We ran DFT-PBEsol on LaTaO4 (space group Cmc21) and found that its theoretical bandgap energy is 3.38 eV. We ran DFT-PBEsol on Al1 Ir6 Zn5 (space group #71) and found that its elastic Debye temperature θ_D is 353.0 K. When I5 Nb1 (space group #2) is calculated with HSE12, the theoretical bandgap energy is 1.56 eV. When I5 Nb1 (phase not stated) is measured, the band gap is 1.0 eV. We ran DFT-HSE06 on Al1 Bi1 Ga2 N4 (space group #5) and found that its unit cell dimension a is 6.713 Å, its b-axis lattice constant is 9.253 Å, its c-axis length is 4.746 Å, its ρ is 6.875 g/cc and its average nearest-neighbor distance is 1.989 Å. When O4 Sn1 Sr2 (space group #138) (+1% uniaxial strain along [001]) is calculated with DFT-HSE06, the volume is 14.9 Å^3/atom. When Co3 Ni3 Pd2 (space group #47) is calculated with PBEsol+DMFT, the highest long-lived on-site d-electron moment in the paramagnetic (PM) phase is 1.553 μ_B, the largest equal-time local magnetic moment of any d shell is 1.858 μ_B and the mass enhancement m*/m is 3.886. We ran DFT-PBEsol on Al1 Ga1 Mg1 S1 Se2 Te1 (space group #1) (P1 order with 67% unlike pairs) and found that its volume is 25.8 Å^3/atom. We ran WC on V2MoNi (space group P4/mmm) (at 1.5 GPa) (remark: doubtful) and found that its average v_F is 2.412 10⁵ m/s. We ran DFT-HSE06 on chalcopyrite CdSnAs₂ and found that its formation energy is -0.21 eV/atom. In experiments on CdSnAs2 (I-42d), the formation enthalpy is -60.7 kJ/mol. We ran TASK on C8 Nb3 Si5 (space group #156) (at 8 GPa) and found that its D(E) averaged from about 0.4 eV below to about 0.4 eV above E_F is 0.303 states/eV per atom. When S1 Se1 Sn1 (space group #127) is calculated with SevenNet-l3i5 (machine-learned potential), the volume is 24.8 Å^3/atom. We ran DFT-PBEsol on K1 O8 S2 Sc1 (space group #12) (on the lattice of ScAgS2O8) and found that its median optical transition energy is 11.08 eV. We ran DFT-PBEsol on C2 Cd1 Ga1 Zr4 (space group #187) and found that its volume is 17.2 Å^3/atom. When Cu3P (space group Pm-3m) is calculated with r2SCAN+D3(BJ), the volume is 20.1 Å^3/atom. Measurements on Cu3P (P63cm) find a volume of 12.61 Å³/atom (diffraction). When Co5 Ni1 Pd2 (space group #160) is calculated with PET-OMat-S (machine-learned potential), the G_H is 87.60 GPa, the E_VRH is 227.0 GPa, the elastic constant C11 is 332.7 GPa, the elastic constant C12 is 133.0 GPa, the elastic constant C13 is 98.68 GPa and the elastic constant C33 is 342.7 GPa. When Mg1 Ni1 Pd1 Si2 Sr1 (space group #11) is calculated with DFT-HSE06, the D(E) averaged from about 0.4 eV below to about 0.4 eV above E_F is 0.330 states/eV per atom. We ran DFT (LDA) on C₁₇H₁₅PO₄ (space group #1) (remark: doubtful) and found that its directionally averaged hole effective mass (harmonic mean) is 2.941 m_0. When Pd2 Se6 Te1 (space group #162) is calculated with optB88-vdW, the G_H is 22.70 GPa, the E_VRH is 60.20 GPa, the elastic constant C11 is 109.0 GPa, the elastic constant C12 is 42.04 GPa, the elastic constant C13 is 46.25 GPa and the elastic constant C33 is 58.00 GPa. We ran SevenNet-l3i5 (machine-learned potential) on Sc3RhCu2Ge3 (space group Amm2) and found that its formation energy is -0.76 eV/atom. We ran HSE06@PBE on Hg1 S2 Zn1 (space group #160) and found that its theoretical bandgap energy is 1.41 eV. We ran PET-OMat-S (machine-learned potential) on Al4 Cr3 (space group #139) (-0.8% biaxial strain in the (001) plane) and found that its E_strain is 1.162 meV/atom and its half-trace of the in-plane stress tensor (compression negative) is -1.734 GPa. When NbW4S9Te (space group R3m) is calculated with r2SCAN+D3(BJ), the theoretical bandgap energy is 0.00 eV. When CsGeO6Br (space group P312) is calculated with vdW-DF3-opt2, the theoretical E_g (direct) is 1.409 eV. When C5 Ti2 W1 Zr2 (space group #160) (+2% uniaxial strain along [0001], other dimensions held) is calculated with AM05, the D(E) averaged from about 0.2 eV below to about 0.2 eV above E_F is 0.246 states/eV per atom.